Calculated properties

WNbSiC3 (P3m1) / PET-OMat-S (machine-learned potential) / volume: 12.6 Å³ per atom
CoNi3 (R-3m), +2.4% biaxial strain in the (0001) plane / MACE-MPA-0 (machine-learned potential) / volume: 11.3 Å³ per atom
B2NP (P3m1), under 16 GPa / DFT (PBEsol) / volume: 8.1 Å³ per atom
Zr2HfN3 (P-6m2) / HSE06 hybrid DFT / volume: 11.8 Å³ per atom
Zn2NiSc3 (P4/mmm) / PET-OMat-S (machine-learned potential) / volume: 17.8 Å³ per atom
ZrRh2Cu (Fm-3m) / HSE06 hybrid DFT / volume: 15.0 Å³ per atom
CdZnIn4O8 (R3m), +1.6% biaxial strain in the (0001) plane / r2SCAN meta-GGA / volume: 13.5 Å³ per atom
NaBiZr2O6 (R3) / HSE06 hybrid DFT / volume: 13.6 Å³ per atom
Hf3STe4Se (P1) / r2SCAN+D3(BJ) / volume: 29.0 Å³ per atom
IrKS2 (P-3m1) / DFT (PBEsol) / volume: 19.9 Å³ per atom
ZnAgAu2 (P4/mmm), under 12 GPa / HISS / volume: 15.4 Å³ per atom
AlMn3V2 (P4/mmm) / r2SCAN meta-GGA (remark: doubtful) / volume: 13.8 Å³ per atom
In3ZnAl2Pt3Ba3 (Cm) / PET-OMat-S (machine-learned potential) / volume: 27.3 Å³ per atom
o-hafnium oxide (Pca2_1) / PET-OMAD-S+D3(BJ) (machine-learned potential) / volume: 10.8 Å³ per atom [lab value: HfO2 (P21/c): volume = 11.53 Å³/atom (diffraction)]
Pt2ScSi2 (I4/mmm) / HISS / volume: 15.8 Å³ per atom
SnCl4 (tin tetrachloride) (C2/c), under 3 GPa / PET-MAD-S 1.6+D3(BJ) (machine-learned potential) / volume: 24.8 Å³ per atom
ordered Zn0.2Cd0.8Se (I-4) / r2SCAN+SOC / volume: 27.5 Å³ per atom
VRb2Cl3F (Immm), +1.6% [001] uniaxial strain / r2SCAN+D3(BJ) (remark: not the ground state) / volume: 25.0 Å³ per atom
Al2AgLiTe4 (I-4) / DFT (PBEsol) / volume: 29.6 Å³ per atom
HgAg2GeS4 (I-42m) / DFT (PBEsol) / volume: 22.4 Å³ per atom
ω-niobium, -1.5% [1-100] uniaxial strain / HSEsol / volume: 17.7 Å³ per atom [lab value: unstrained Nb (Im-3m): volume = 18.56 Å³/atom (diffraction)]
TiSnO4 (I41md) / DFT (PBEsol) / volume: 11.3 Å³ per atom
Sn2Ge3Se2Te3 (Cm) / r2SCAN meta-GGA / volume: 28.4 Å³ per atom
KLaSnF6 (P3) / r2SCAN meta-GGA / volume: 15.7 Å³ per atom
CoSi (cobalt monosilicide) (C2/m) / DFT (PBEsol) / volume: 10.6 Å³ per atom
ReRb2CsO4 (I-4), ε_biax = +2.4% in the (001) plane / MACE-MPA-0+D3(BJ) (machine-learned potential) / volume: 22.4 Å³ per atom
AgY2NaSe4 (P2/m), under 3 GPa / DFT (PBEsol) / volume: 22.7 Å³ per atom
SnCaBeSiP4 (I-4) / PET-MAD-S 1.6 (machine-learned potential) / volume: 22.3 Å³ per atom
MnBaCs2Br6 (P-3m1) / DFT (PBEsol) / volume: 39.6 Å³ per atom
SnS2 (tin disulfide) (P4_2/nmc) / r2SCAN+rVV10 / volume: 25.8 Å³ per atom
Ag2Sc2C (R-3m) / DFT (PBEsol) / volume: 16.7 Å³ per atom
Ag2SrGeP (I4mm) / MACE-MPA-0 (machine-learned potential) / volume: 21.2 Å³ per atom